PtSe2, Sb_Se in a sheet, dopant: Sb, 12.5% by DFT (PBEsol) => density of states N(E) averaged over approximately EF ± 0.4 eV 0.391 states/eV per atom
NiCuSi (F-43m), neutral Cu-on-Ni antisite, 24-atom cell by vdW-DF => density of states N(E) averaged over approximately EF ± 0.4 eV 0.432 states/eV per atom
L12 Rh3Th by DFT (PBEsol) => density of states N(E) averaged over approximately EF ± 0.4 eV 0.929 states/eV per atom
MoS2Se2Ta (P-6m2, #187) by rev-vdW-DF2 (remark: doubtful: the average over energy may be far from the value at the Fermi level itself, and can even change the other way) => density of states N(E) averaged over approximately EF ± 0.4 eV 0.365 states/eV per atom
TaTiW2 (P2/m) by DFT (PBEsol) => density of states N(E) averaged over approximately EF ± 0.4 eV 1.040 states/eV per atom
Si4TiZr (P2/c, #13) by r2SCAN meta-GGA => density of states N(E) averaged over approximately EF ± 0.4 eV 0.329 states/eV per atom
β′-AgCd, v_Ag (q = 0), simulation box of 32 atoms by r2SCAN meta-GGA => density of states N(E) averaged over approximately EF ± 0.4 eV 0.279 states/eV per atom
PbRu3O8 (Cmmm), neutral O vacancy (next to 1 O, 1 Pb and 2 Ru), 24-atom cell by DFT (PBE) => density of states N(E) averaged over approximately EF ± 0.4 eV 0.677 states/eV per atom
B2 AlPd (Pm-3m) by AM05 => density of states N(E) averaged over approximately EF ± 0.4 eV 0.311 states/eV per atom
BCoRe (Pnma, #62) by r2SCAN meta-GGA => density of states N(E) averaged over approximately EF ± 0.4 eV 0.632 states/eV per atom
NbS8SnW2 (P-6m2, #187) by rev-vdW-DF2 => density of states N(E) averaged over approximately EF ± 0.4 eV 0.258 states/eV per atom
TiRuO4 (Cmmm) by WC => density of states N(E) averaged over approximately EF ± 0.4 eV 0.554 states/eV per atom, spin polarisation in the vicinity of the Fermi level -33.45 %, maximum spin magnetic moment on a single atom 0.725 Bohr magnetons
N2TiZr (R-3m, #166), Pb_Zr, dopant: Pb, 25% by DFT-LDA => density of states N(E) averaged over approximately EF ± 0.4 eV 0.396 states/eV per atom
AlAsInSb (R3m, #160) by r2SCAN+D3(BJ) => density of states N(E) averaged over approximately EF ± 0.4 eV 0.032 states/eV per atom
C5HfTa4 (R-3m, #166) by DFT (PBEsol) => density of states N(E) averaged over approximately EF ± 0.4 eV 0.283 states/eV per atom, Voigt–Reuss–Hill shear modulus 223.7 GPa, Young's modulus (Voigt–Reuss–Hill average) 545.7 GPa, C11 604.5 GPa, C12 162.2 GPa, C13 205.1 GPa; vs measured: Ta0.8Hf0.2C (alloy, Fm-3m): Young's modulus = 484 GPa (nanoindentation)
AsGa3Sb2 (P3m1, #156) by PW91 => density of states N(E) averaged over approximately EF ± 0.4 eV 0.056 states/eV per atom
S4SbV (P-6m2, #187), Ti_V, 1 in every 4 substituted by DFT-LDA => density of states N(E) averaged over approximately EF ± 0.4 eV 0.553 states/eV per atom, spin polarisation in the vicinity of the Fermi level -4.58 %
γ′-Co3Ta, Co_Ta (q = 0), simulation box of 32 atoms by WC (remark: doubtful) => density of states N(E) averaged over approximately EF ± 0.4 eV 1.178 states/eV per atom, spin polarisation in the vicinity of the Fermi level -6.19 %
Co6MoTa (P4/mmm, #123), v_Co (q = 0) (next to 8 Co and 4 Mo), simulation box of 32 atoms by DFT (PBE) => density of states N(E) averaged over approximately EF ± 0.4 eV 0.943 states/eV per atom, spin polarisation in the vicinity of the Fermi level -12.66 %, maximum spin magnetic moment on a single atom 0.452 Bohr magnetons
4H-NbSe2 (P-6m2, #187) by GFN1-xTB (tight binding) (remark: doubtful: it relaxed to a cell whose proportions differ from the given one's by over 8%) => density of states N(E) averaged over approximately EF ± 0.4 eV 1.054 states/eV per atom
PtRu11 (Pmm2, #25), Fe_Ru (site 1 of 7), dopant: Fe, 4.55% by DFT (PBE) => density of states N(E) averaged over approximately EF ± 0.4 eV 0.946 states/eV per atom, spin polarisation in the vicinity of the Fermi level 2.54 %, maximum spin magnetic moment on a single atom 2.157 Bohr magnetons
Hf6N7Zr (C2/m, #12), C_N (site 2 of 4), dopant: C, 7.14% by DFT (PBE) => density of states N(E) averaged over approximately EF ± 0.4 eV 0.294 states/eV per atom
Al6Co2RhRu3 (P2/m, #10) by DFT (PBE) => density of states N(E) averaged over approximately EF ± 0.4 eV 0.498 states/eV per atom
Ir3O8Sn (P2/m, #10) by DFT (PBE) => density of states N(E) averaged over approximately EF ± 0.4 eV 0.414 states/eV per atom